Computed values

[PET-OMat-S (machine-learned potential)] Co2PtNi (space group I4/mmm): bulk modulus = 167 GPa
[DFT (PBEsol)] η-AuSn4 (space group Ccce), (001) plane strained biaxially by +1.6%: lowest optical phonon at the zone centre (negative if imaginary) = 31.80 cm⁻¹
[r2SCAN meta-GGA] BaSr2La (space group P4/mmm): energy of formation = 0.11 eV per atom
[SevenNet-l3i5 (machine-learned potential)] MnPdCuGe2 (space group I-4m2): elastic constant C11 = 64.30 GPa, elastic constant C12 = 147.7 GPa, elastic constant C13 = 96.32 GPa, elastic constant C33 = 176.8 GPa, elastic constant C44 = -65.39 GPa
[rMS-RPBEl] IrSnTe4 (space group P-1): volume = 28.1 Å³ per atom
[DFT (PBEsol)] LiInS2 (space group R3m): elastic constant C13 = 18.69 GPa, elastic constant C33 = 50.18 GPa, elastic constant C44 = 10.69 GPa, Poisson's ratio (Hill average) = 0.321, longitudinal speed of sound in a polycrystal = 4.043 km/s, transverse speed of sound in a polycrystal = 2.077 km/s
[DFT (PBEsol)] Ta2GaC (space group R3m) (remark: without LO-TO splitting): top optical phonon = 679 cm⁻¹
[r2SCAN meta-GGA] CuAlS2 (space group P3m1): volume = 18.5 Å³ per atom [experiment: CuAlS2 (I-42d): volume 18.57 Å³/atom (diffraction)]
[optB88-vdW] Cu6SnTeSe4S4 (space group Imm2): energy of formation = -0.17 eV per atom
[DFT (PBEsol)] Ga2Al2P3N (space group R3m): energy of formation = -0.43 eV per atom
[HSE06 hybrid DFT] Cu2ZnSiS2Te2 (space group C2): shortest distance from Si to its first shell of neighbours = 2.168 Å, longest distance from Si to its first shell of neighbours = 2.168 Å
[MACE-MPA-0 (machine-learned potential)] zinc-blende GaSb (space group F-43m) (remark: without LO-TO splitting): top optical phonon = 199 cm⁻¹ [experiment: highest zone-centre phonon 225.6 cm⁻¹ (zinc blende, Raman scattering)]
[HISS] RuCo3Al4 (space group P4/mmm): volume = 11.5 Å³ per atom
[r2SCAN meta-GGA] Zr4AuCu (space group Cmmm): lowest optical phonon at the zone centre (negative if imaginary) = 57.72 cm⁻¹
[SevenNet-0 (machine-learned potential)] AlB2P2As (space group Imm2): shear modulus (Hill average) = 41.56 GPa, Young's modulus (Hill average) = 110.2 GPa, Poisson's ratio (Hill average) = 0.326, Vickers hardness (empirical estimate) = 6.275 GPa, longitudinal speed of sound in a polycrystal = 6.835 km/s, transverse speed of sound in a polycrystal = 3.474 km/s
[r2SCAN meta-GGA] Mg7S2Se3Te2 (space group R3m), +2% biaxial strain in the (0001) plane: calculated smallest direct gap = 2.103 eV